{"formula": "LaGaO", "sg": "Cmcm", "xc": "r²SCAN", "net magnetic moment [μB/atom]": 0.00}
{"formula": "Al3S4", "sg": "Fd-3m", "case": "spin-orbit: if heavy", "xc": "r²SCAN with the coupling to phonons", "Sommerfeld coefficient γ in r2SCAN, with any correction for spin-orbit coupling [mJ/(mol K²)]": 5.24}
{"formula": "Cu2SiO4", "sg": "I41/amd", "xc": "r²SCAN+U", "net magnetic moment [μB/atom]": 0.00}
{"formula": "AlSiCN", "sg": "Pmn21", "case": "temperature: 300, grain: 20", "xc": "r²SCAN", "lattice thermal conductivity in its best direction at 300 K by the Boltzmann equation in r2SCAN [W/(m K)]": 294.85, "mean lattice thermal conductivity with one isotope of each element at 300 K by the Boltzmann equation in r2SCAN [W/(m K)]": 261.68, "share of the heat-carrying phonons' scattering that is by four-phonon collisions at 300 K by the Boltzmann equation in r2SCAN [%]": 1.5, "free path beyond which half of the heat is carried at 300 K by the Boltzmann equation in r2SCAN [nm]": 457.3, "lattice thermal conductivity along a at 300 K by the Boltzmann equation in r2SCAN [W/(m K)]": 294.85, "lattice thermal conductivity along b at 300 K by the Boltzmann equation in r2SCAN [W/(m K)]": 235.44}
{"formula": "La3BiO2Se", "sg": "R3m", "xc": "HSE06", "computed band gap [eV]": 0.34}
{"formula": "Nb5TcNi2B6 (101) surface", "sg": "Cm", "case": "NSP calculation", "xc": "r²SCAN", "surface energy [J/m2]": 3.26}
{"formula": "LiCu2S2 (102) surface", "sg": "I-42d", "xc": "r²SCAN", "work function [eV]": 4.99}
{"formula": "Sr4Cu2O7", "sg": "P21/c", "xc": "r²SCAN+U", "net magnetic moment [μB/atom]": 0.00}
{"formula": "MoOs3Si4", "sg": "R3", "xc": "r²SCAN", "density [g/cm³]": 11.97, "energy above competing phases [meV/atom]": 49, "cohesive energy [eV/atom]": 6.40, "states at Fermi level [per eV per atom]": 0.57}
{"formula": "LiZnGaGeP2S2", "sg": "P-4", "xc": "HSE06", "volume [Å³/atom]": 20.1}
{"formula": "Y2S3 (yttrium(III) sulfide)", "sg": "Pnma", "xc": "HSE06+D3", "volume [Å³/atom]": 20.5, "experiment": "Y2S3 (P21/m): volume = 23.57 Å³/atom (293 K, diffraction)"}
{"formula": "suanite (magnesium pyroborate)", "xc": "r²SCAN, of the electrons alone, at long wavelengths", "birefringence": 0.062, "refractive index": 1.639, "experiment": "refractive index = 1.639 (suanite, at 589 nm, biaxial crystal)"}
{"formula": "Sr2GeAs4", "sg": "I-42d", "xc": "r²SCAN+rVV10", "density [g/cm³]": 4.78, "energy above competing phases [meV/atom]": 80, "cohesive energy [eV/atom]": 3.64}
{"formula": "Y2WO6 (yttrium oxytungstate)", "sg": "P321", "case": "gap: HSE06, wavelength: 193, period: 100, width: 30, height: 150", "xc": "r²SCAN with the gap of HSE06, with independent particles", "film's refractive index n at 193 nm": 2.14, "film's extinction coefficient k at 193 nm": 1.40}
{"formula": "HgIn (11-20) surface", "sg": "R-3m", "xc": "r²SCAN+rVV10", "surface energy [J/m2]": 0.58}
{"formula": "BeIn6As4Se4", "sg": "P-42m", "xc": "r²SCAN+rVV10", "net magnetic moment [μB/atom]": 0.00}